First-principles data

NbTaO5 in Pmn2_1
functional: PBEsol
enthalpy of formation: -2.83 eV atom⁻¹

TaAgO3 in R-3c, +3% uniaxial strain parallel to [1-100]
functional: PBEsol
E_strained − E_unstrained: 0.075 meV atom⁻¹
uniaxial stress (tension positive): 0.602 GPa

NbMnSi in P-62m
functional: PBE
enthalpy of formation: -0.58 eV atom⁻¹

TaNbMo3 in R3m, +2.4% uniaxial strain along [1-100]
functional: PBE
mean density of states in a window of roughly ±0.2 eV centred on EF: 0.541 states/eV per atom
E_strained − E_unstrained: 6.072 meV atom⁻¹
uniaxial stress (tension positive): 5.022 GPa

WMo3S8 in Pmm2, at 4.5 GPa
functional: HSE06@PBE
computed band gap Eg: 0.99 eV

AlGa2InO6 in R3
functional: PBE0@PBE
computed band gap Eg: 4.72 eV

In3P2Sb in P3m1, +1% biaxial strain parallel to (0001)
functional: PET-OMAD-S (machine-learned potential)
E_strained − E_unstrained: 1.799 meV atom⁻¹
mean in-plane stress σ∥ (positive = tensile): 1.005 GPa

WTiO5 in Amm2
functional: PET-OMAD-S (machine-learned potential)
remark: without LO-TO splitting
top zone-centre optical mode: 839 1/cm

AlAuSe2 in P6_3/mmc
functional: PBEsol+D3
computed band gap Eg: 0.95 eV

SnGeO4 in P21/c, +0.8% biaxial strain in the (001) plane
functional: PBE+D3(BJ)
computed min. direct gap: 0.847 eV

Ta2NbCo9 in P-3m1, +3% uniaxial strain along [11-20], other dimensions held
functional: PET-OMat-S (machine-learned potential)
E_strained − E_unstrained: 11.85 meV atom⁻¹
uniaxial stress (tension positive): 10.03 GPa

Al2NiRh in P4/mmm
functional: PBE
lattice parameter along the a axis: 2.961 Å
unit cell dimension c: 5.871 Å
density: 6.956 g/cm³
⟨dNN⟩: 2.540 Å

TlAuNBi in R3m, at 3 GPa
functional: PBEsol
V/N: 21.9 Å^3/atom

TlCe3 in Pm-3m, +3% biaxial strain in (001), no Poisson relaxation
functional: PBEsol
⟨dNN⟩: 3.381 Å
shortest Tl nearest-neighbour distance: 3.381 Å
distance from Tl to its farthest first-shell neighbor: 3.430 Å

Ni4Co4Si3Ge in Pm, -2% uniaxial strain parallel to [010]
functional: PET-OMat-S (machine-learned potential)
V/N: 11.0 Å^3/atom

Co3FeB4 in Pm, +0.5% uniaxial strain parallel to [001]
functional: PBE
mean density of states in a window of roughly ±0.2 eV centred on EF: 0.504 states/eV per atom
spin polarization P close to the Fermi level: -46.01 %
largest atomic spin magnetic moment: 1.041 μ_B
E_strained − E_unstrained: 0.183 meV atom⁻¹
uniaxial stress (tension positive): 1.309 GPa

Pd3Nb4P8 in P-4m2, pressure: 12 GPa
functional: PBEsol
mean density of states in a window of roughly ±0.4 eV centred on EF: 0.400 states/eV per atom

B2 PdCu in Pm-3m
functional: rSCAN
V/N: 13.3 Å^3/atom
measured: volume 13.34 Å³/atom (diffraction)

Ag2TaNbO6 in R3
functional: LDA
computed band gap Eg: 2.05 eV

Zr3HfO8 in P-4m2
functional: PET-OMat-S (machine-learned potential)
V/N: 11.5 Å^3/atom

Sn2CuAu in P-3m1, -2.4% uniaxial strain parallel to [0001]
functional: PET-OMAD-S (machine-learned potential)
remark: without LO-TO splitting
top zone-centre optical mode: 238 1/cm

CaMgF4 in Cmc21, at 4 GPa
functional: PBE
distance from Mg to its farthest first-shell neighbor: 2.054 Å
volume strain εV: -5.291 %

InB3N4 in Pmm2
functional: rev-vdW-DF2
V/N: 11.4 Å^3/atom

IrPtGeSi in P21/m, -1.5% uniaxial strain along [010]
functional: RPBE
computed band gap Eg: 0.00 eV

NbTaN2 in P-6m2
functional: PBEsol
remark: doubtful
mean density of states in a window of roughly ±0.2 eV centred on EF: 0.080 states/eV per atom

AlSc2YN4 in I4/mmm, pressure: 6 GPa
functional: SevenNet-0 (machine-learned potential)
V/N: 11.5 Å^3/atom

zinc-blende GaAs
functional: PBE
V/N: 24.2 Å^3/atom
measured: volume 22.59 Å³/atom (diffraction)

Co3Ir in Cmmm
functional: PBEsol
distance from Ir to its farthest first-shell neighbor: 2.562 Å

B2 NiGa in Pm-3m, -3% biaxial strain in the (110) plane
functional: vdW-DF2
computed band gap Eg: 0.00 eV

W2MoTa in P2/m
functional: r2SCAN+SOC
remark: doubtful: it includes the strain energy of another functional's geometry
enthalpy of formation: -0.08 eV atom⁻¹

AgAu2Sn in F-43m
functional: MACE-MPA-0 (machine-learned potential)
stiffness matrix element C11: 70.12 GPa
stiffness matrix element C12: 89.00 GPa
stiffness matrix element C44: 20.63 GPa

WHg2O4 in I4/mmm
functional: PBE
density: 9.818 g/cm³
⟨dNN⟩: 2.146 Å
lattice parameter along the a axis: 3.814 Å
unit cell dimension c: 15.09 Å
mean bond length between the W site and its 4 nearest neighbours: 1.907 Å